DFT results

Crystal; Space group; Case; Method; Remark; Result; lab value
CoTi; Pm-3m; -; PBEsol; doubtful; "G_H 58.77 GPa; polycrystalline Young's modulus (Hill) 158.8 GPa; elastic tensor component C11 242.4 GPa"; shear modulus 54 GPa, Young's modulus 143 GPa, C11 203 GPa (rectangular parallelepiped resonance)
CuGe2SnTe5; P3m1; -; PBE; doubtful: it includes the strain energy of another functional's geometry; ΔH_f -0.1 eV atom⁻¹; -
LiTaRu2; Fm-3m; -; PBE; -; bulk modulus B_0 192 GPa; -
ZrNb2N3; Immm; (100) in-plane biaxial strain of +1.2%; PET-OMat-S (machine-learned potential); -; "E(ε) − E(0) 4.723 meV atom⁻¹; mean in-plane stress σ_∥ (positive = tensile) 5.434 GPa"; -
BaCrSb2; I4/mmm; -; LAK; -; "electronic density of states near the Fermi level (within about 0.2 eV) 0.644 states/eV per atom; largest single-site spin moment (m_max) 3.723 Bohr magnetons"; -
Mg3S2Se; R3; -; PBEsol; -; reciprocal of the direction-averaged inverse hole effective mass 0.678 m0; -
Mg2CdZnSe4; Pm; +1% [100] uniaxial strain; r2SCAN+D3(BJ); -; calculated E_g (direct) 2.150 eV; -
BiSbTe3; P2/m; +3% [010] uniaxial strain; PBE+D3; doubtful; E(ε) − E(0) 4.847 meV atom⁻¹; -
PtNiAl2; P4/mmm; sheared by +1.12% between the [010] and [001] axes; PBEsol; without LO-TO splitting; highest Γ-point phonon frequency 385 1/cm; -
CoRuAl2; P4/mmm; +3% uniaxial strain along [001], other dimensions held; PBEsol; -; "average nearest-neighbor distance ⟨d_NN⟩ 2.529 angstrom; shortest Ru–X distance (X in the first shell) 2.573 angstrom; largest Ru–ligand distance in the first coordination shell 2.573 angstrom"; -
HfGa; P-6m2; -; MACE-MPA-0 (machine-learned potential); -; V/N 20 A^3/atom; HfGa (Pbcm): volume 18.35 Å³/atom (diffraction)
PdNi3Si8; Cmmm; -; PBE; -; V/N 14 A^3/atom; -
CrTi6C4Al; P-6m2; (0001) in-plane biaxial strain of -0.5%; MACE-MPA-0 (machine-learned potential); -; "E(ε) − E(0) 0.804 meV atom⁻¹; mean in-plane stress σ_∥ (positive = tensile) -2.066 GPa"; -
cubic zirconium oxide; Fm-3m; -; GW (G0W0 from PBE); -; calculated E_g (direct) 5.249 eV; ZrO2 (monoclinic, P21/c): smallest direct gap 5.3 eV (electron energy loss spectroscopy)
chromium thiophosphate; C2/m; (001) in-plane biaxial strain of -0.75%; rev-vdW-DF2; -; "a 10.81 angstrom; b-axis lattice constant 7.167 angstrom; c-axis lattice parameter 6.111 angstrom; theoretical density 2.966 g cm⁻³; average nearest-neighbor distance ⟨d_NN⟩ 2.113 angstrom; shortest Cr–X distance (X in the first shell) 2.376 angstrom"; "CrPS4 (C2/m): a = 10.857, b = 7.248, c = 6.142 Å (powder X-ray diffraction, on the paper's own axes); unstrained CrPS4 (C2): density 2.88 g/cm³ (directly measured density)"
Ag2NiSn; Pmmn; -; PBE; doubtful: it includes the strain energy of another functional's geometry; ΔH_f 0.1 eV atom⁻¹; -
PbIrPAs; P3m1; (0001) in-plane biaxial strain of -1%; PET-OMat-S (machine-learned potential); -; V/N 25 A^3/atom; -
RuPtNi2Ge4; Pm; (001) in-plane biaxial strain of -1.2%; MACE-MPA-0 (machine-learned potential); -; "E(ε) − E(0) 2.508 meV atom⁻¹; mean in-plane stress σ_∥ (positive = tensile) -2.242 GPa"; -
HfZrGe2O8; Pm; -; MACE-MPA-0 (machine-learned potential); -; "G_H 44.23 GPa; polycrystalline Young's modulus (Hill) 114.3 GPa"; -
B2NP; P-6m2; on the lattice of B2NAs; rev-vdW-DF2; -; "average nearest-neighbor distance ⟨d_NN⟩ 1.757 angstrom; mean distance d_avg of the 3 nearest atoms from the P site 1.757 angstrom"; -
ordered In0.4Ga0.6Sb; R3m; -; PET-MAD-S 1.6 (machine-learned potential); -; "G_H 24.94 GPa; polycrystalline Young's modulus (Hill) 63.14 GPa; elastic tensor component C11 81.79 GPa; elastic tensor component C12 27.12 GPa; elastic tensor component C13 23.82 GPa; elastic tensor component C33 91.95 GPa"; -
Li2TaNbO6; R3; +1.6% biaxial (0001) strain at constant perpendicular cell length; PBEsol; -; m_e* 1.30 m0; -
YScGaN3; P3m1; -; r2SCANh; -; calculated E_g (direct) 2.912 eV; -
In2GaAlO4; P-6m2; -; MACE-MPA-0 (machine-learned potential); without LO-TO splitting; highest Γ-point phonon frequency 585 1/cm; -